Simulation summary

1. LuHgAlC2 in P-4m2: PET-OMAD-S (machine-learned potential) (remark: without LO-TO splitting) ω_max(Γ) 531 cm-1
2. K2Co2ZrO6 in C2/m: PBE+U enthalpy of formation -2.1 eV per atom
3. corundum-type Ti2O3 in R-3c, ε_[0001] = +1.5%, uniaxial: GFN1-xTB (tight binding) volume per atom 10 Å^3/atom; vs measured: unstrained Ti2O3 (R-3c): volume = 10.53 Å³/atom (diffraction)
4. CsCl-type FeAl, ε_biax = -2% in the (001) plane: PBEsol net spin moment 0.4 Bohr magnetons per atom
5. KLaHf2O6 in Fm-3m: PBE electron effective mass 3.31 mₑ
6. W2S3Se in P2_1/m: PBE+rVV10L (remark: doubtful: it includes the strain energy of another functional's geometry) energy difference ΔE with respect to the Pmm2 ordered configuration -0.789 meV atom⁻¹
7. PbFCl-type ZrOS, ε_biax = -2.4% in the (110) plane: r²SCAN ε⊥ (normal to the (110) plane) 1.839 %
8. Ga2Te5 in I4/m: r²SCAN volume per atom 33 Å^3/atom
9. NiIn3 in Immm: PBEsol minimum optical phonon frequency ω_min at the Γ point (imaginary modes negative) 48.43 cm-1
10. Ta2Re2SeTe7 in P3m1: PBEsol electronic density of states near the Fermi level (within about 0.4 eV) 0.724 states/eV per atom
11. W3MoO12 in I4mm, under an applied pressure of 3 GPa: PBEsol volume per atom 14 Å^3/atom
12. Cd2STe in P3m1: PET-OMat-S (machine-learned potential) volume per atom 31 Å^3/atom
13. ScB2N3 in C2/m: PET-OMAD-S (machine-learned potential) (remark: doubtful: it includes the strain energy of another functional's geometry) enthalpy of formation -1.2 eV per atom
14. Ti2Au3In3 in Amm2, under an applied pressure of 6 GPa: PBEsol a-axis lattice constant 4.667 angstrom, lattice parameter b 5.996 angstrom, cell parameter along the c axis 9.993 angstrom, volumetric mass density 12.25 g/cm3, mean nearest-neighbour (NN) spacing 2.815 angstrom, distance from indium to the closest atom in its first coordination shell 2.838 angstrom
15. tetragonal SrRuO3 in I4/mcm, ε_[001] = +3%, uniaxial: PET-OMat-S (machine-learned potential) energy relative to the unstrained structure 5.774 meV atom⁻¹, uniaxial tensile stress (negative in compression) 4.769 GPa
16. Sn2CO6 in C2: PBE0@PBE calculated E_gap 3.7 eV
17. SnGe in Pm, [010], [001] shear strain component = +1.12%: PBEsol calculated E_gap 0.0 eV
18. In2PtBi2 in C2/c, +3.6% biaxial strain in the (001) plane: PBE (remark: doubtful) electronic density of states near the Fermi level (within about 0.2 eV) 0.551 states/eV per atom
19. cubic antiperovskite K3OCl: LDA (remark: doubtful) average high-frequency dielectric constant 2.966, long-wavelength refractive index n∞ averaged over polarisation directions 1.722
20. InGa3P4 in Cm: PBE calculated minimum direct band gap 0.895 eV
21. In3AlAs4 in Cm: TPSS (remark: doubtful: the gap is so narrow that the bands may be crossed or inverted) calculated minimum direct band gap 0.100 eV
22. Sc2Al3BN6 in Cm: SevenNet-0 (machine-learned potential) enthalpy of formation -1.3 eV per atom
23. PdNi3GeSi3 in Pm: r²SCAN (remark: doubtful: it includes the strain energy of another functional's geometry) enthalpy of formation -0.4 eV per atom
24. Pd2Si in Fm-3m: PBE volume per atom 16 Å^3/atom; vs measured: Pd2Si (P-62m): volume = 13.94 Å³/atom (diffraction)
25. Au3Bi3In2Sn in P3m1, ε_biax = +3% in the (0001) plane: revPBE+D3(BJ) electronic density of states near the Fermi level (within about 0.2 eV) 0.464 states/eV per atom
26. AsMn2SbO6 in R3m: LDA net spin moment 0.8 Bohr magnetons per atom
27. LiInO2 in P4/nmm, ε_biax = +1.5% in the (001) plane: PBE+D3(BJ) energy relative to the unstrained structure 2.208 meV atom⁻¹, average in-plane stress (σxx + σyy)/2 (tensile > 0) 2.312 GPa
28. rosiaite-type CaSb2O6: PBEsol εs 9
29. W2SeS6O3 in Cmmm: PBE electronic density of states near the Fermi level (within about 0.4 eV) 0.576 states/eV per atom
30. Hf2ZrS6 in R-3, ε_biax = +2% in the (0001) plane: vdW-DF-cx (remark: without LO-TO splitting) ω_max(Γ) 319 cm-1
31. Hf2GeSiO8 in Cmm2: PBEsol bulk modulus 234 GPa
32. cubic CsSnBr3: r²SCAN calculated E_gap 0.7 eV